| compound | space group | method | result | experiment |
|---|---|---|---|---|
| Na3Li(SO4)2·6H2O | R3c | LAK | a-axis length 8.318 Å; cell length c 29.770 Å | a = 8.44, c = 30.19 Å |
| delta′-LiAl3 | Pm-3m | optB86b-vdW | a-axis length 4.019 Å | a = 4.01 Å (δ' (L12)) |
| LaCuOTe | P4/nmm | vdW-DF3-opt2 | a-axis length 4.165 Å; cell length c 9.256 Å | a = 4.181, c = 9.344 Å |
| Ba2SmInSe5 | #36 | vdW-DF3-opt2 | a-axis length 4.301 Å; unit-cell edge length b 18.828 Å; cell length c 13.247 Å | a = 4.287, b = 18.805, c = 13.25 Å (153 K, diffraction, on the paper's own axes) |
| CdI2-type cobalt(II) iodide | - | vdW-DF-cx | a-axis length 3.820 Å; cell length c 6.173 Å | a = 3.96, c = 6.65 Å (CdI2 type) |
| Ce15B8N25 | #167 | PBE0 | a-axis length 14.320 Å; cell length c 20.791 Å | a = 14.5, c = 21.155 Å (diffraction) |
| Ga4SnSe7 | #7 | PBE | a-axis length 7.733 Å; unit-cell edge length b 6.841 Å; cell length c 13.343 Å; beta 106.29 degrees | a = 7.577, b = 6.666, c = 13.023 Å (293 K, X-ray diffraction, on the paper's own axes) |
| Nb3Au | #223 | optB86b-vdW | a-axis length 5.204 Å | a = 5.203 Å |
| strontium peroxide | #139 | LAK | a-axis length 3.573 Å; cell length c 6.709 Å | a = 3.54, c = 6.55 Å (C11, CaC2 type) |
| AlVTe2O8 | #14 | LDA | a-axis length 7.625 Å; unit-cell edge length b 4.767 Å; cell length c 17.279 Å; beta 113.57 degrees | a = 7.935 Å (298 K, X-ray diffraction, on the paper's own axes) |
| CsCl-type zirconium cobalt | - | LAK | a-axis length 3.282 Å | a = 3.197 Å (B2) |
| ScCu2 | I4/mmm | r²SCANh | a-axis length 3.272 Å; cell length c 8.331 Å | - |
| stannite-type CZTSe | - | rev-vdW-DF2 | a-axis length 5.727 Å; cell length c 11.465 Å | a = 5.688, c = 11.338 Å (diffraction) |
| TlCuSe2 | #122 | HSEsol | a-axis length 5.805 Å; cell length c 11.753 Å | a = 5.844, c = 11.65 Å (chalcopyrite, L.T., 298 K) |
| Fe3Al2Si3O12 | #230 | MS2 | a-axis length 11.508 Å | a = 11.526 Å (almandine) |
| wurtzite-stannite Cu2CdGeS4 | Pmn21 | HSE06+D3 | a-axis length 7.632 Å; unit-cell edge length b 6.476 Å; cell length c 6.244 Å | a = 7.692, b = 6.555, c = 6.299 Å (diffraction, on the paper's own axes) |